Simulation summary

compound & space group & theory & remark & compression modulus [GPa] & expt. \\
\hline
Ni$_2$Si$_3$ & P6$_3$/mmc & PET-OMat-S (machine-learned potential) & - & 152 & - \\
Ir$_7$In & Fm-3m & PBEsol & - & 335 & - \\
MgFePt$_2$ & P4/mmm & rVV10 & - & 151 & - \\
ScNbV$_2$P$_2$ & I4mm & PET-OMAD-S (machine-learned potential) & - & 169 & - \\
La2PtGa3 & Imm2 & PET-OMAD-S (machine-learned potential) & - & 79 & - \\
TiW$_5$Al$_2$C$_4$ & P3m1 & PBEsol & - & 239 & - \\
Cs$_2$CdS$_2$ & Ibam & MACE-MPA-0 (machine-learned potential) & - & 20 & - \\
Sc$_2$Se$_2$Te & Immm & PET-OMat-S (machine-learned potential) & - & 44 & - \\
LiSeSbS & Pm & r²SCAN & - & 26 & - \\
K$_2$NaVO$_8$ & I-42m & MACE-MPA-0 (machine-learned potential) & doubtful: it relaxed to a cell whose proportions differ from the given one's by over 8% & 38 & - \\
CsCl-type YCu & - & PET-OMAD-S (machine-learned potential) & - & 72 & bulk modulus = 70.1 GPa (single crystal, from measured single-crystal elastic constants) \\
ZnLa$_2$SiO$_6$ & R-3 & MACE-MPA-0 (machine-learned potential) & - & 166 & - \\
Bi$_{2}$ScYO$_{8}$ & P2 & PBEsol & - & 77 & - \\
LiNi$_2$IO$_6$ & R3 & CAM-B3LYP & - & 110 & - \\
KAlSbH & R3m & PET-MAD-S 1.6 (machine-learned potential) & - & 28 & - \\
Ta$_4$WRu & P4/mmm & PBEsol & - & 249 & - \\
CSi$_5$ & Imm2 & PET-OMAD-S (machine-learned potential) & - & 114 & - \\
Sn$_7$Si$_9$ & R3m & PBEsol & - & 61 & - \\
Ti2RhN & R-3m & PBEsol & - & 229 & - \\
c-titanium disulfide & - & PBEsol & - & 53 & TiS2 (P-3m1): bulk modulus = 45.9 GPa \\
GaAlSb$_2$ & Pmm2 & PET-MAD-S 1.6 (machine-learned potential) & - & 50 & - \\
Pd$_2$AuAl & P4/mmm & PET-OMat-S (machine-learned potential) & - & 146 & - \\
BiTeH & P-1 & rVV10 & - & 19 & - \\
Al$_6$P$_3$AsSb$_2$ & P3m1 & PBEsol & - & 70 & - \\